Compound	Symmetry	Case	Theory	Volume [Å³ per atom]	experimental value
MoSe5Te3W3	Pm	-	PBE+D3(BJ)	21.5	-
Ge5Si3	P-43m	-	PBE	22.4	-
GeIrNiSi	Pm	biaxially strained by -2.25% in the (001) plane	PBE	14.0	-
Bi2O3	R-3c	-	PBEsol	16.0	Bi2O3 (P-421c): volume = 16.91 Å³/atom (diffraction)
LaTe6Y	Amm2	biaxially strained by -1% in the (001) plane	LDA	29.6	-
SnGeO4	Cmmm	-	RPBE	11.4	-
Ge6Si5Sn	Pm	-	GFN1-xTB (tight binding)	23.8	-
hcp Mg	P63/mmc	at 3 GPa	r2SCAN	21.0	Mg (P63/mmc) at ambient pressure: volume = 23.24 Å³/atom (diffraction)
gamma-Cu3Sn	Fm-3m	-	PBE	14.7	Cu3Sn (Cmcm): volume = 14.29 Å³/atom (293 K, diffraction)
CaSnO2	P4mm	-	PET-OMat-S (machine-learned potential)	19.2	-
B4 OZn	-	[1-100] axis strained uniaxially by -0.8%	MACE-MPA-0 (machine-learned potential)	12.4	unstrained OZn (P63mc): volume = 11.80 Å³/atom (diffraction)
Co6FeMn	P4/mmm	[110] axis strained uniaxially by -1.6%	MEAM (force field)	11.2	-
HfN2V	P-6m2	-	PBEsol	11.8	-
BiSbTl2	P4/mmm	at a pressure of 6 GPa	vdW-DF2	31.6	-
hexagonal Cl3La	-	-	PBEsol	26.0	-
B20 CoGe	-	-	AM05	11.9	-
beta-Ge2Mo	-	at a pressure of 3 GPa	PBE	15.3	Ge2Mo (Pnma) at ambient pressure: volume = 15.65 Å³/atom (diffraction)
O7P2Pb2	P21/c	biaxially strained by +3% in the (001) plane	PBEsol	16.4	unstrained O7P2Pb2 (P-1): volume = 13.86 Å³/atom (diffraction)
SiH	P-3m1	-	LDA	14.8	volume = 17.15 Å³/atom (diffraction)
AlBi2O6Ti	Fm-3m	at a pressure of 9 GPa	PBEsol	10.9	-
rock-salt LaO	Fm-3m	-	PBE	17.2	-
19H-CSi	-	biaxially strained by +0.75% in the (11-20) plane	PBEsol	10.5	unstrained CSi (P3m1): volume = 10.34 Å³/atom (diffraction)
rutile O2Ti	-	-	SevenNet-0+D3(BJ) (machine-learned potential)	10.5	volume = 10.39 Å³/atom (300 K, diffraction)
rock-salt NTi	Fm-3m	[001] axis strained uniaxially by -0.5%	LDA	9.1	unstrained NTi (Fm-3m): volume = 9.49 Å³/atom (diffraction)